Computed values

CuCoTi$_2$ (space group I4/mmm) | LDA (remark: doubtful: it includes the strain energy of another functional's geometry) | enthalpy of formation -0.16 eV/atom
KIrS2 (space group R-3m) | optB88-vdW | bulk modulus 78 GPa
NpCs$_2$Cl$_6$ (space group Fm$\bar{3}$m) | r²SCAN | enthalpy of formation -2.35 eV/atom [experiment: NpCs2Cl6 (P-3m1): formation enthalpy = -1960 kJ/mol, or -2.257 eV/atom (298 K, solution calorimetry in hydrochloric acid)]
Cs2ZnClI3 (space group Immm), on the lattice of Cs2CdClI3 | rSCAN | conduction-band effective mass 0.51 m0
TiAl3-type Pd3In (space group I4/mmm) | SOGGA | stiffness matrix element C13 168.5 GPa | stiffness matrix element C33 212.7 GPa | stiffness matrix element C44 94.55 GPa | polycrystalline Poisson's ratio ν (Hill average) 0.359 | longitudinal sound velocity v$_l$ (polycrystalline) 4.689 km/s | transverse elastic wave velocity in the polycrystal 2.201 km/s
1T-niobium disulfide | mBEEF | density of states within about 0.2 eV of the Fermi energy 0.600 states/eV per atom | Fermi-surface average of v$_F$ 4.494 10⁵ m/s
SnAg$_2$CaS$_4$ (space group I$\bar{4}$2m) | HSE06 | conduction-band effective mass 0.27 m0
SrO$_2$ (strontium peroxide) (space group Pnma), +1.5% (010) biaxial strain | PBEsol (remark: doubtful: the k-points may have missed a band edge, or a crossing of bands) | conduction-band effective mass 1.11 m0
RhMnAsO (space group Pmmn), AFM ↑↓↑↓ | WC | theoretical band gap E$_g$ 0.00 eV
ordered CoNiGe$_{0.5}$Si$_{0.5}$ (space group P4mm) | SevenNet-l3i5 (machine-learned potential) | bulk modulus 198 GPa
PbPt$_5$Ge (space group P4/mmm) | HISS | lowest optical phonon frequency at Γ (imaginary shown as negative) 63.89 1/cm
AlNi$_4$La$_2$Si$_3$ (space group P$\bar{4}$m2) | MACE-MPA-0 (machine-learned potential) | enthalpy of formation -0.76 eV/atom
Cu$_3$AgRu$_2$ (space group Amm2) | AM05 | density of states within about 0.2 eV of the Fermi energy 1.139 states/eV per atom
CrAgF$_5$ (space group Immm), spin-polarized, FM | LDA (remark: doubtful: the average over energy may be far from the value at the Fermi level itself, and can even change the other way) | density of states within about 0.4 eV of the Fermi energy 0.560 states/eV per atom
Hg$_3$Cd$_3$Se$_5$Te (space group P3m1) | PBEsol | lowest optical phonon frequency at Γ (imaginary shown as negative) 16.22 1/cm
Cu$_5$AuAg$_2$ (space group Amm2) | r²SCAN | maximum distance from Cu to its first-shell neighbors 2.770 angstrom
PtRaCl$_6$ (space group R$\bar{3}$m) | HSE06 | theoretical minimum direct band gap 3.037 eV | directionally averaged hole effective mass (harmonic mean) 1.746 m0
Ta2CoNiSi2 (space group R-3m) | PBEsol | enthalpy of formation -0.13 eV/atom
CrFeH (space group Pmma) | PBEsol | bulk modulus 289 GPa
Sc2GeTe4 (space group Fd-3m) | PBEsol | directionally averaged hole effective mass (harmonic mean) 0.255 m0 | Voigt–Reuss–Hill shear modulus 7.81 GPa | aggregate Young's modulus Y (VRH) 22.09 GPa | stiffness matrix element C11 52.68 GPa | stiffness matrix element C12 38.06 GPa
Al$_2$CoRh (space group Fm$\bar{3}$m) | rSCAN | volume 12.3 Å3/atom
Ti3HfCN3 (space group P4/mmm), +4.5% uniaxial strain along [110], other dimensions held | PET-OMat-S (machine-learned potential) | total energy per atom referenced to zero strain 28.78 meV/atom | tension-positive uniaxial stress 19.15 GPa
ordered Hf$_{0.6}$Zr$_{0.4}$Se$_{1.4}$Te$_{0.6}$ (space group P3m1) | LDA (remark: doubtful: it includes the strain energy of another functional's geometry) | enthalpy of formation -1.17 eV/atom
Al$_5$GaP$_5$As (space group P3m1), (0001) plane strained biaxially by -3.6%, remaining dimensions unchanged | PBEsol | conduction-band effective mass 0.31 m0
Sn$_2$TaS$_6$ (space group C2/m) | r²SCAN+D3(BJ) | volume 22.3 Å3/atom
Co$_2$La$_2$Mg (space group Cmmm), uniaxial strain ∥ [001]: +1.2% | PBEsol | magnetic moment per atom 0.29 Bohr magnetons per atom
Sc$_4$PSeS$_2$ (space group Imma), ordered Imma structure with 46% unlike-atom pairs | PET-OMat-S (machine-learned potential) | enthalpy of formation -1.75 eV/atom
LuRu2GeC (space group Cmcm) | PET-OMat-S (machine-learned potential) | volume 15.4 Å3/atom
CrN (space group I4/mmm), -3% uniaxial strain along [100] | PBEsol+DMFT | largest long-lived d-shell local moment in the paramagnetic state 2.642 Bohr magnetons | largest instantaneous d-shell magnetic moment 2.898 Bohr magnetons
ordered PbS$_{0.5}$Te$_{0.5}$ (space group Cmmm) | PET-OMat-S (machine-learned potential) | enthalpy of formation -0.46 eV/atom
rock-salt barium sulfide (space group Fm$\bar{3}$m) | r²SCAN0 | theoretical band gap E$_g$ 3.99 eV [experiment: band gap = 3.81 eV (NaCl type, single crystal, 2 K, indirect, X conduction band to Gamma valence band)]
CuNiRhRu (space group Cmm2) | PBEsol | lattice parameter along the a axis 2.674 angstrom | lattice parameter b 4.367 angstrom | c 8.591 angstrom | theoretical density 10.80 g cm⁻³ | avg. NN distance r$_{NN}$ 2.502 angstrom